Simulation summary

r²SCAN run on RuCs2Cl5Br (I4mm, tetragonal) finished: density of electronic states g(E) within roughly 0.4 eV on either side of the Fermi level = 0.367 states/eV per atom, spin polarisation in the vicinity of the Fermi level = -99.78 %, highest spin magnetic moment among all atomic sites = 1.507 Bohr magnetons
r²SCAN run on Bi2AuCa (P4/nmm, tetragonal), O_i^{0} center, 32-atom host supercell finished: density of electronic states g(E) within roughly 0.4 eV on either side of the Fermi level = 0.471 states/eV per atom
TM run on Y5LaPSb5 (Cm, monoclinic) finished: density of electronic states g(E) within roughly 0.4 eV on either side of the Fermi level = 0.173 states/eV per atom
HSE06 run on AgCs3F4(100) slab (Immm, orthorhombic), 4.0 Å thick layer finished: surface energy γ = 0.1 J m-2
SOGGA11 run on A15 AuNb3, Lu_Nb center, 1/24 substitution finished: density of electronic states g(E) within roughly 0.4 eV on either side of the Fermi level = 1.106 states/eV per atom
r²SCAN run on SnBa3N(11-20) slab (P63/mmc, hexagonal), 7.6 Å thick layer finished: surface energy γ = 0.5 J m-2
HSE06 run on Cu3Au-type Cu3Pd, Nb_Cu center, 1/24 substitution (remark: doubtful: it includes the strain energy of another functional's geometry) finished: substitutional energy = 0.1 eV
PBEsol run on CuBaSF(100) slab (P4/nmm, tetragonal), 4.0 Å thick layer finished: ionization potential (IP) = 3.6 eV
LDA run on Cu2LiKBr4 (I222, orthorhombic) finished: hole eff. mass (directional harmonic avg.) = 1.311 m0
r²SCAN run on CaSr4B3N6 (Im-3m, cubic) finished: cell parameter a = 7.614 Å
GW (G0W0@r2SCAN) run on CuNbO3 (P-1) finished: theoretical maximum bandgap in the neighbourhood of the Fermi energy = 1.937 eV, theoretical energy gap between occupied and unoccupied states = 1.937 eV [observed: CuNbO3 (C2/m): band gap 2.0 eV (approximate value)]
r2SCAN+rVV10 run on Ir2Sc2O7 (Fd-3m, cubic), vanadium at the iridium position, 1/8 substitution finished: density of electronic states g(E) within roughly 0.4 eV on either side of the Fermi level = 0.335 states/eV per atom, spin polarisation in the vicinity of the Fermi level = -34.50 %, net magnetic moment of the simulation cell (spin only) = 4.039 Bohr magnetons, highest spin magnetic moment among all atomic sites = 0.593 Bohr magnetons
r²SCAN run on La4Ni3O8 (I4/mmm), Cu substituting for Ni (site 2 of 2), 1 in 6 finished: cell parameter a = 3.964 Å, lattice parameter c = 26.12 Å, mean dopant-site bond length (CN = 4) = 2.039 Å, ΔV/V (per-atom volumes) = 0.313 %
PBEsol run on Sn3TeSe8, P substituting for Se (next to 3 Sn) in a sheet, 1 in 24 finished: WF = 5.7 eV
PBEsol run on Heusler AlCu2Ti finished: volume = 13 Å³/atom [observed: volume 13.66 Å³/atom (diffraction)]
PBEsol run on Zr2Se (Cmcm, orthorhombic) (remark: doubtful: the average over energy may be far from the value at the Fermi level itself, and can even change the other way) finished: density of electronic states g(E) within roughly 0.4 eV on either side of the Fermi level = 0.591 states/eV per atom
rev-vdW-DF2 run on Ni3Ti-type Pd3Ti, Mo_Ti center (site 2 of 2), 1/12 substitution finished: density of electronic states g(E) within roughly 0.4 eV on either side of the Fermi level = 0.638 states/eV per atom
PBEsol run on Ru4Cr3V (Im-3m, cubic) finished: density of electronic states g(E) within roughly 0.4 eV on either side of the Fermi level = 1.320 states/eV per atom, spin polarisation in the vicinity of the Fermi level = 54.32 %, Voigt–Reuss–Hill shear modulus = 79.72 GPa, Young's modulus (Voigt–Reuss–Hill average) = 217.1 GPa, maximum zone-centre phonon frequency ω_max of the modelled cell = 263.2 1/cm, highest spin magnetic moment among all atomic sites = 1.853 Bohr magnetons
LDA run on Al3B2As5 (Cm, monoclinic), V_As^{0} center (next to 1 B), 30-atom supercell, elemental reference states (remark: doubtful: it includes the strain energy of another functional's geometry) finished: E_f = 3.4 eV
HSE06 run on FeCuSb(11-20) slab (R3m, rhombohedral), 4.1 Å thick layer (remark: doubtful: it includes the strain energy of another functional's geometry) finished: surface energy γ = 0.8 J m-2
BEEF-vdW run on AuPt2Ba6 (P-31m, trigonal), La_Ba center, 1/18 substitution finished: density of electronic states g(E) within roughly 0.4 eV on either side of the Fermi level = 0.777 states/eV per atom
r²SCAN run on GaY2Te (R-3m, rhombohedral) finished: compression modulus = 61 GPa
MACE-MPA-0 (machine-learned potential) run on CuRh2Mo (I4/mmm, tetragonal), Cu_Rh^{0} center, 32-atom supercell, elemental reference states finished: E_f = 0.8 eV
PBEsol run on Ba5Bi2O2 (P4/mmm), Se substituting for Bi (12-fold site), 1 in 8 (remark: doubtful: the moment doesn't fit the electron count, so bands are partly filled on this k-mesh) finished: theoretical maximum bandgap in the neighbourhood of the Fermi energy = 0.282 eV, theoretical energy gap between occupied and unoccupied states = 0.000 eV
PBEsol run on Zr2WCrMo2 (C2/m) finished: ΔHf = -0.1 eV atom⁻¹
HISS run on inverse Heusler AlCoFe2(110) slab, 4.0 Å thick layer (remark: doubtful: the cells may be in different spin or electronic states, so their differences needn't come from the stated change) finished: magnetic moment per atom = 1.9 μB per atom
PBEsol run on CrMo8W2(100) slab (C2/m, monoclinic), 15.3 Å thick layer finished: density of electronic states g(E) within roughly 0.2 eV on either side of the Fermi level = 0.784 states/eV per atom
r²SCAN run on BiPt6Mg (P4/mmm, tetragonal), Mg_i^{0} center, 32-atom host supercell finished: maximum change in position of a host atom = 0.628 Å
HSE06 run on VTlCs2Se4(100) slab (I-42m, tetragonal), 12.7 Å thick layer finished: ionization potential (IP) = 5.7 eV
r2SCAN+D4+SOC run on Al2Ga4P3Sb3 (Pm, monoclinic), B_Ga center (next to 1 P and 3 Sb), 1/8 substitution finished: substitutional energy = 1.1 eV
PET-OMAD-S (machine-learned potential) run on Na2CdBrCl3 (Amm2) finished: ΔHf = -1.5 eV atom⁻¹
PBEsol run on Nb5C4N (R-3m, rhombohedral), S_N center, 1/4 substitution (remark: doubtful) finished: substitutional energy = 1.6 eV